Within HSE06@PBE, monoclinic GeSiO4 (C2/m, #12) (at 1.5 GPa) is found to have a calculated band gap of 5.03 eV.
tetragonal FeCo2Ni (P4mm, #99) was studied in PBE, where its calculated band gap equals 0.00 eV.
Within HSE06+D3(BJ), monoclinic CuP2 (P2_1/c, #14) (+1.6% uniaxial strain along [010]) is found to have a calculated band gap of 1.48 eV. Experimentally, unstrained CuP2 (P21/c) has a band gap of 1.55 eV (optical absorption edge at room temperature).
Within HSE06@PBE, tetragonal Li4PbSe2I2 (P4/mmm, #123) (+3.6% uniaxial strain along [100], other dimensions held) is found to have a calculated band gap of 1.31 eV.
Within GW (G0W0@PBE), orthorhombic BaTiO3 (Amm2, #38) is found to have a calculated band gap of 4.05 eV. When BaTiO3 (perovskite) is measured, the band gap is 3.2 eV (approximate, undoped).
Within PBE0, rhombohedral ZrGe5N8 (R-3m, #166) is found to have a calculated band gap of 3.09 eV.
rhombohedral LaAlO3 (R-3c) (at 2 GPa) was studied in LDA, where its calculated band gap equals 3.89 eV. When LaAlO3 (R-3c) at ambient pressure is measured, the band gap is 5.6 eV (single crystal, optical measurement).
Within LAK, monoclinic InAl3N4 (Cm, #8) is found to have a calculated band gap of 3.15 eV.
Within HSE06@PBE, Sr2H2ClBr (P4mm) (+1.6% uniaxial strain along [100]) is found to have a calculated band gap of 5.04 eV.
Within HSE06@PBE, hexagonal La2O3 (P-3m1, #164) (+1.6% biaxial strain in the (0001) plane) is found to have a calculated band gap of 5.56 eV. Experimentally, unstrained La2O3 (hexagonal, P-3m1) has a band gap of 5.8 eV.
Within HSE06@PBE, Ge5SiN8 (R-3m) (+1% biaxial strain in the (0001) plane) is found to have a calculated band gap of 3.36 eV.
A two-dimensional structure of As2Se3 (-1.2% uniaxial strain in its plane, at right angles to a shortest lattice vector) was studied in PBE0@PBE, where its calculated band gap equals 1.84 eV.
orthorhombic CuSeO4 (Cmcm, #63) was studied in PBE, where its calculated band gap equals 0.00 eV.
Within HSE06@PBE, 1T-SnSe2 (P-3m1) is found to have a calculated band gap of 0.92 eV. In the lab, it shows a band gap of 1.2 eV (300 K, optical absorption).
Within r²SCAN, MnSe2 (Fd-3m) (on the lattice of MnS2) is found to have a calculated band gap of 0.00 eV.
Within rev-vdW-DF2, monoclinic SnGe4SSe4 (C2/m, #12) (+1.5% biaxial strain in the (001) plane) is found to have a calculated band gap of 0.00 eV.